Computed values

According to DFT-PBEsol, SrCa5S6 (space group C2/m) has an atomic volume of 23.1 A^3/atom. At the PET-OMat-S (machine-learned potential) level, Ag1 Rh2 Sr6 (space group P$\bar{3}$1m) shows an atomic volume of 39.6 A^3/atom. According to vdW-DF2, Ca2 La1 N2 (space group C2/m) has an atomic volume of 23.0 A^3/atom. At the DFT-r2SCAN level, Ba2LiAg3In3Ge (space group P-4m2) shows an atomic volume of 26.3 A^3/atom. According to DFT-PBEsol, Al1 Ti2 W1 (space group Fm$\bar{3}$m) has an atomic volume of 15.6 A^3/atom. According to r2SCAN+rVV10, Co1 Se6 Ta2 (space group C2/m) has an atomic volume of 21.7 A^3/atom. At the DFT-PBEsol level, As1 La4 Te3 (space group R$\bar{3}$m) shows an atomic volume of 31.6 A^3/atom. According to DFT-PBEsol, Cd1 Cl6 Ir1 K1 (space group C2) has an atomic volume of 27.6 A^3/atom. At the r2SCAN+SOC level, Zr2NbRh (space group P4/mmm) shows an atomic volume of 18.9 A^3/atom. According to SevenNet-0 (machine-learned potential), Ga2 In1 N3 Ti9 (space group P$\bar{3}$m1) has an atomic volume of 14.2 A^3/atom. At the WC level, Tl3AgH4 (space group Imm2) shows an atomic volume of 16.5 A^3/atom. At the PET-OMat-S (machine-learned potential) level, Pt1 Rh7 (space group Immm) shows an atomic volume of 14.2 A^3/atom. At the DFT-r2SCAN level, Cs2 I6 K1 Na3 (space group Cm) shows an atomic volume of 42.8 A^3/atom. According to DFT-r2SCAN, Pb1 S5 Sr4 (space group I4/mmm) has an atomic volume of 27.4 A^3/atom. According to DFT-PBEsol, ordered W$_{0.6}$Mo$_{0.4}$ (space group Fmmm) has an atomic volume of 15.5 A^3/atom. According to rev-vdW-DF2, orthorhombic Sb2Se3 (space group Pnma) has an atomic volume of 27.4 A^3/atom. Experimentally, it has a volume of 27.09 Å³/atom (diffraction). According to DFT-r2SCAN, Ti8TaWCo6 (space group I4/mmm) has an atomic volume of 13.8 A^3/atom. According to MACE-MPA-0+D3(BJ) (machine-learned potential), Sb2GeO5 (space group Cmc21) has an atomic volume of 14.5 A^3/atom. At the DFT-HSE06 level, Ir6 Mn1 W1 (space group P$\bar{6}$m2) (remark: not the ground state) shows an atomic volume of 14.2 A^3/atom. According to DFT-r2SCAN, Ga1 Sc3 (space group Pm$\bar{3}$m) has an atomic volume of 20.9 A^3/atom. According to r2SCAN+rVV10, Mo4Cr (space group I4/m) has an atomic volume of 14.7 A^3/atom. At the r2SCAN+rVV10 level, Al2 Co1 Cu1 Ru2 (space group P4/mmm) shows an atomic volume of 12.4 A^3/atom. At the DFT-r2SCAN level, La1 O6 Sn2 (space group I$\bar{4}$2m) shows an atomic volume of 14.4 A^3/atom. At the rev-vdW-DF2 level, As5 P1 (space group Aem2) shows an atomic volume of 22.2 A^3/atom.